DFT results

formula  symmetry  system  functional  remark  atomic volume [Å³/atom]  expt.
CaMgBiI  R-3m  -  rVV10  -  34.8  -
Na3MoO3F3  R3  -  MACE-MPA-0 (machine-learned potential)  -  14.2  volume = 13.31 Å³/atom (diffraction)
BaAu2  P6/mmm  -  HSE06  -  28.8  volume = 27.44 Å³/atom (diffraction)
V3AlC2  P63/mmc  -  r²SCAN  -  10.9  -
ScCuAg  I4mm  -  PET-OMat-S (machine-learned potential)  -  17.1  -
Si3Ge2Sn  I-4m2  uniaxially strained by -2.4% along [001]  r²SCAN  -  22.8  -
Rb2Au6SiGe  R3m  -  HSE06  -  24.3  -
TeSe3O8  Ama2  uniaxially strained by -1% along [010]  PET-OMat-S+D3(BJ) (machine-learned potential)  -  15.2  -
omega-phase titanium  -  -  spline MEAM (force field)  -  17.2  Ti (P63/mmc): volume = 17.64 Å³/atom (diffraction)
Bi3SbSe6  R3m  -  GFN1-xTB (tight binding)  -  25.6  -
Al4NAs3  Pmm2  -  HSE03  -  19.0  -
Cs2ThCl4I2  C2/m  -  PBEsol  -  38.1  -
SnPt2S2Se4  C2/m  -  rVV10  -  22.5  -
Nb2SbAu9  P-3m1  -  MACE-MPA-0 (machine-learned potential)  doubtful: it relaxed to a cell whose proportions differ from the given one's by over 8%  18.7  -
Ag2HfBr4Cl2  C2/m  -  HSE06+D3  -  28.9  -
MgNi3B  Pm-3m  -  r²SCAN  -  11.2  -